First-principles data

[DFT (PBEsol)] BaCaTi2O6 in P4/mmm, P4/mmm order with 67% unlike pairs: atomic volume = 11.9 Å3/atom
[revPBE] cubic Mg₂Sn, applied [001]–[110] shear of +4.5%: DOS near E_F (about ±0.2 eV) = 0.097 states/eV per atom
[Stillinger-Weber (force field)] Hg₄S₂SeTe in P3m1, trigonal, ordered, space group P3m1, 20% unlike pairs: energy difference ΔE with respect to the P3m1 arrangement having 40% dissimilar-atom pairs = -0.041 meV per atom
[MACE-MPA-0 (machine-learned potential)] InZnSiN3 in Cc, -1.2% biaxial strain in the (001) plane: atomic volume = 12.0 Å3/atom
[DFT (PBEsol)] Zr₃WRu₂Si₃ in Amm2, orthorhombic, biaxial ε_∥ = +1.5%, (100) plane: atomic volume = 16.0 Å3/atom
[PBE+U] Ba₅Cr₂BiO₁₀ in I4/mmm, tetragonal: ΔH_f = -2.58 eV per atom
[PBE+D3(BJ)] Sn2SSe3 in P3m1, -2.25% biaxial strain in the (0001) plane (remark: doubtful): reciprocal of the direction-averaged inverse hole effective mass = 0.531 m_e
[MACE-MPA-0 (machine-learned potential)] CuCo₃ in P4/mmm, tetragonal: c44 = 124.7 GPa, ν_H = 0.292, longitudinal sound velocity v_l (polycrystalline) = 5.731 km/s, transverse sound velocity v_t of the polycrystalline aggregate = 3.106 km/s, θ_D from elastic constants = 461.2 K
[HSE06@PBE] polar orthorhombic ZrO₂, ε_biax = -3% in the (001) plane, all other strains zero: calculated E_g (direct) = 5.957 eV [measured: unstrained ZrO2 (monoclinic, P21/c): smallest direct gap = 5.3 eV (electron energy loss spectroscopy)]
[DFT (PBEsol)] RbGeI3 in Pm-3m, on the lattice of CsGeI3 (remark: doubtful: the gap is so narrow that the bands may be inverted): average electron effective mass = 0.06 m_e
[BLYP] LiBiO₂ in R3̄m, rhombohedral: average electron effective mass = 0.36 m_e
[PET-MAD-S 1.6+D3(BJ) (machine-learned potential)] HfPI in P3m1: ΔH_f = -1.05 eV per atom
[DFT (PBE)] hcp Re, under an applied pressure of 10 GPa: atomic volume = 14.6 Å3/atom [measured: Re (P63/mmc) at ambient pressure: volume = 14.71 Å³/atom (diffraction)]
[r2SCAN meta-GGA] TaCoGe₂Si₂ in R3m, rhombohedral: DOS near E_F (about ±0.2 eV) = 0.332 states/eV per atom
[PBE+D3(BJ)] In₂Ga₂SSe₃ in P3m1, trigonal, biaxial ε_∥ = +2.4%, (0001) plane (remark: doubtful: the gap is so narrow that the bands may be inverted): reciprocal of the direction-averaged inverse hole effective mass = 0.282 m_e
[DFT (PBEsol)] SnGe in I-4m2: atomic volume = 22.6 Å3/atom
[PET-OMat-S (machine-learned potential)] fluorite-type LuH₂: lowest optical-branch frequency at the BZ center (negative for an imaginary mode) = 978.3 cm⁻¹
[SCAN] RuSi2 in P6/mmm: DOS near E_F (about ±0.2 eV) = 0.538 states/eV per atom
[PBEsol+D3(BJ)] Sn₂CSiO₈ in C2, monoclinic, biaxial ε_∥ = +3%, (100) plane: average electron effective mass = 0.70 m_e
[rev-vdW-DF2] Mo₂Se₃Te in P3m1, trigonal: ΔH_f = -0.56 eV per atom
[HSE06 hybrid DFT] open-framework Si (Si24) in Cmcm: calculated E_gap = 1.06 eV [measured: band gap = 1.3 eV (Si24, orthorhombic, direct, approximate value)]
[PET-OMat-S+D3(BJ) (machine-learned potential)] α-quartz SiO₂, biaxial ε_∥ = +2%, (0001) plane: E_strained − E_unstrained = 2.916 meV per atom, direction-averaged in-plane stress σ_ip (positive for tension) = 1.810 GPa
[DFT (PBEsol)] ScZnInO₄ in R3m, rhombohedral, uniaxial strain ∥ [112̄0]: -1.6%: E_strained − E_unstrained = 1.473 meV per atom, axial stress under uniaxial loading (tensile positive) = -2.359 GPa
[r2SCAN+D4] In₂O₃ in C2/m, monoclinic: ΔH_f = -1.81 eV per atom [measured: In2O3 (C-M2O3 type, Ia-3): formation enthalpy = -926 kJ/mol, or -1.92 eV/atom (298 K)]
[DFT (PBEsol)] Ti2W5 in Fmmm, +1% uniaxial strain along [100]: a-axis length = 3.178 Å, b-axis length = 4.474 Å, lattice constant c = 31.01 Å, mass density = 15.29 g/cm³, average nearest-neighbor distance ⟨d_NN⟩ = 2.719 Å, distance from tungsten to the closest atom in its first coordination shell = 2.708 Å
[DFT-LDA] Hf₂ZrTiS₈ in P4̄2m, tetragonal, under an applied pressure of 10 GPa (remark: doubtful): reciprocal of the direction-averaged inverse hole effective mass = 0.765 m_e
[SevenNet-l3i5 (machine-learned potential)] Ni₃Al₄ in C2/m, monoclinic (remark: without LO-TO splitting): highest-frequency Γ mode without LO–TO splitting = 404 cm⁻¹
[HSE06@PBE] 8H-SiC in P6₃mc, hexagonal, ε_biax = +1.6% in the (0001) plane, all other strains zero: calculated E_g (direct) = 3.874 eV [measured: unstrained SiC (cubic, F-43m): smallest direct gap = 6.0 eV (300 K)]
[r2SCAN meta-GGA] InAlN₂ in P6̄m2, hexagonal, under an applied pressure of 16 GPa: average electron effective mass = 0.20 m_e
[EAM (force field)] cubic Laves phase ZrFe₂: atomic volume = 13.7 Å3/atom [measured: volume = 14.83 Å³/atom (diffraction)]
[AM05] SnGe₄Te₅ in Cm, monoclinic, biaxial ε_∥ = +2.4%, (001) plane (remark: doubtful: the k-points may have missed a band edge, or a crossing of bands): reciprocal of the direction-averaged inverse hole effective mass = 0.135 m_e
[DFT (PBE)] MgCu5O6 in Cm: atomic volume = 11.8 Å3/atom